With r²SCAN+rVV10, we obtain for triclinic Fe2Co2Cs5O9 (space group P1) a theoretical band gap of 0.00 eV.

With r2SCAN meta-GGA, we obtain for tetragonal IrLaI (space group P4/nmm) an atomic volume of 30.8 Å3/atom.

With r2SCAN meta-GGA, we obtain for Rb2Pd3Se4 (space group Fmmm) a total magnetic moment per atom of 0.00 μB per atom.

Calculations on tetragonal tantalum oxytrifluoride (space group I-4) with HSE06 hybrid DFT yield a theoretical band gap of 6.27 eV.

With r²SCAN+rVV10, we obtain for tetragonal MnCd3Te4 (space group I-42m) a theoretical band gap of 1.49 eV.

Calculations on orthorhombic PdY2Ge6 (space group Amm2) with r2SCAN meta-GGA yield a volumetric mass density of 6.64 g/cc, an atomisation energy per atom of 4.48 eV atom⁻¹ and a DOS at EF of 0.233 per eV per atom.

Calculations on γ-triphosphorus pentanitride (space group Imm2) with HSE06 hybrid DFT yield a theoretical band gap of 3.78 eV. Experiment gives P3N5 (amorphous) an optical gap of 5.1 eV (film, approximate value).

Calculations on monoclinic AuTlS2 (space group P21/c) with r²SCAN+rVV10 yield a volumetric mass density of 7.92 g/cc and a formation energy ΔEcp relative to the most competing phases of 20 meV/atom.

Calculations on the (212) face of triclinic LuNd4Li5Se2S8 (space group P-1) with r2SCAN meta-GGA yield a surface energy of 0.47 J m⁻².

With r2SCAN meta-GGA, we obtain for cubic NaK2SbF6 (space group Fm-3m) an atomic volume of 16.9 Å3/atom.

Calculations on SnS (space group P4/nmm) with DFT (PBE) yield an atomic volume of 27.4 Å3/atom. Measurements on SnS (Pnma) find a volume of 24.54 Å³/atom (diffraction).

Calculations on orthorhombic Ag2BaP4 (space group Fddd) with r2SCAN meta-GGA yield a volumetric mass density of 4.72 g/cc, a formation energy ΔEcp relative to the most competing phases of 154 meV/atom, an atomisation energy per atom of 3.39 eV atom⁻¹ and a DOS at EF of 0.03 per eV per atom.